Simulation summary

Q: What does DFT (PBEsol) give for NdScGe [I4/mmm]?
A: The lattice constant a is 4.244 Å, the lattice constant c is 15.83 Å, the density is 6.099 g/cm³, the mean distance to the nearest neighbour is 2.957 Å and the shortest distance between two atoms is 2.867 Å.
In experiments on it, a = 4.312, c = 15.813 Å (single crystal, single-crystal X-ray diffraction).

Q: What does HSE06 hybrid DFT give for the (110) surface of PdNi2Sn4 [C2/m] (3.9 Å film) (remark: doubtful)?
A: The density of states within about 0.2 eV of the Fermi level is 0.412 states/eV per atom.

Q: What does r2SCAN+D4 give for a (010) slab of ZnCd₄SeTe₄ [Cm, no. 8] (t_film = 8.9 Å)?
A: The electron affinity is 3.7 eV.

Q: What does MS-PBEl give for a two-dimensional crystal of Sn₂TaSe₆ [C2/m, no. 12] (1 layer thick)?
A: The work function is 5.2 eV.

Q: What does r2SCAN meta-GGA give for a (010) slab of Pt₂CoFe [Cm, no. 8] (t_film = 6.7 Å)?
A: The work function is 4.5 eV.

Task: estimate the rVV10 result for Pt₄HfS₂Se₈ [Cm, no. 8].
Answer: energy of formation -0.5 eV/atom

Task: estimate the HSE06 hybrid DFT result for a (001) surface slab of AgBS₂ (thickness: approx. 9 Å, indexing: ordered cell, substitution: Te for outermost S).
Answer: ionization energy 6.2 eV

Task: estimate the r2SCAN+D3(BJ) result for a two-dimensional crystal of pyrophyllite dehydroxylate (Al₂Si₄O₁₁) (2-layer stack).
Answer: ionization energy 7.3 eV

Q: What does r2SCAN+SOC give for a (112̄0) slab of Hf₂N [P3̄m1, no. 164] (t_film = 14.4 Å)?
A: The surface energy is 2.4 J/m2.

Task: estimate the DFT (PBEsol) result for a substitutional S impurity at the O site in H₄CrO₂Cl₂ [C2/m, no. 12] (on 1 of 6 sublattice sites) (remark: not the ground state).
Answer: calculated widest gap near the Fermi level 0.549 eV and calculated gap between filled and empty levels 0.549 eV

Q: What does HSE06 hybrid DFT give for neutral interstitial C in Zn₃Mo [Pm3̄m, no. 221] (periodic cell with 32 atoms)?
A: The density of states within about 0.4 eV of the Fermi level is 0.148 states/eV per atom.

Q: What does DD-RSH-CAM give for MoZnInF6 [P312]?
A: The calculated widest gap near the Fermi level is 5.983 eV, the calculated gap between filled and empty levels is 5.983 eV and the largest spin moment on one atom is 2.058 μB.

Q: What does DFT (PBEsol) give for a substitutional Mn impurity at the Al site (12-fold site) in epsilon-Al₈Fe₅ (on 1 of 16 sublattice sites)?
A: The density of states within about 0.4 eV of the Fermi level is 0.618 states/eV per atom, the spin polarisation near the Fermi level is -34.24 % and the largest spin moment on one atom is 2.021 μB.

Task: estimate the r2SCAN meta-GGA result for the (010) surface of Ba2SrTaO6 [C2/m] (6.0 Å film).
Answer: mean distance to the nearest neighbour 2.143 Å, distance between the film's outermost nuclei 4.780 Å and shortest distance between two atoms 1.889 Å

Task: estimate the rSCAN result for Cs2SnBr2Cl2I2 [Fmmm] (remark: doubtful: it includes the strain energy of another functional's geometry).
Answer: energy of mixing from Cs2SnBr4I2 and Cs2SnCl4I2 in the I4/mmm structure 2.596 meV/atom

Q: What does revTPSS give for Al₇P₄Sb₂As [P1, no. 1]?
A: The energy of mixing from Al7P4Sb3 and Al7P4As3 in the R3 structure is 4.860 meV/atom.